Calculated properties

compound  space group  system  functional  remark  result  observed
orthorhombic Ta3WVC5  No. 44  +1% (001) biaxial strain  MACE-MPA-0 (machine-learned potential)  -  average volume per atom 10.8 Å³ per atom  -
delafossite ScCuO2  No. 166  at 1.5 GPa  DFT-LDA  -  CBM effective mass 0.64 m_0  -
orthorhombic SbGaPAs  No. 25  -  DFT (PBEsol)  without LO-TO splitting  top zone-centre optical mode 315 1/cm  -
MnFePd3Ni3  P-4m2  +1% biaxial strain in the (001) plane  DFT (PBEsol)  -  density of electronic states g(E) within roughly 0.2 eV on either side of the Fermi level 0.685 states/eV per atom; spin polarization around the Fermi energy -40.75 %; maximum atom-resolved spin moment 3.698 μB; strain energy Es 1.725 meV atom⁻¹; average in-plane stress (σxx + σyy)/2 (tensile > 0) 2.283 GPa  -
monoclinic ZrTiO4  No. 11  at 2.5 GPa  DFT (PBE)  -  average volume per atom 10.9 Å³ per atom  -
Co  Fm-3m  -  DFT-LDA  -  density of electronic states g(E) within roughly 0.2 eV on either side of the Fermi level 1.257 states/eV per atom; ⟨vF⟩ 3.454 10⁵ m/s; spin polarization around the Fermi energy -55.10 %; Hill-averaged shear modulus GH 124.4 GPa; modulus of elasticity (Hill average) 322.6 GPa; second-order elastic constant C11 360.6 GPa  Young's modulus 199.7 GPa (β (fcc), 298 K), C11 225 GPa (298 K); Co (ε, hcp, P63/mmc): shear modulus 77.3 GPa
NiAs-type FeTe  -  [0001] axis strained uniaxially by +0.5%  DFT (r2SCAN)  -  magnetic moment per atom 1.05 μ_B/atom  -
tetragonal SrTiO3  No. 99  -  hybrid DFT (HSE06)  -  theoretical lowest direct bandgap 3.788 eV  SrTiO3 (cubic perovskite, Pm-3m): smallest direct gap 3.75 eV (Γ-Γ)
trigonal K2PdC2  No. 164  -2.25% biaxial (10-10) strain at constant perpendicular cell length  DFT (PBE)  -  strain energy Es 12.91 meV atom⁻¹; average in-plane stress (σxx + σyy)/2 (tensile > 0) -3.946 GPa  -
tetragonal WMoO6  No. 103  -1% (001) biaxial strain  DFT (PBEsol)  -  average volume per atom 13.2 Å³ per atom  -
orthorhombic TiCr2Ge6  No. 21  -4.5% (001) biaxial strain  BLYP  doubtful  density of electronic states g(E) within roughly 0.2 eV on either side of the Fermi level 0.352 states/eV per atom; spin polarization around the Fermi energy -34.15 %  -
trigonal CoPdPt  No. 156  -  DFT-LDA  -  density of electronic states g(E) within roughly 0.2 eV on either side of the Fermi level 1.167 states/eV per atom; ⟨vF⟩ 3.547 10⁵ m/s; spin polarization around the Fermi energy -62.73 %; maximum atom-resolved spin moment 1.977 μB  -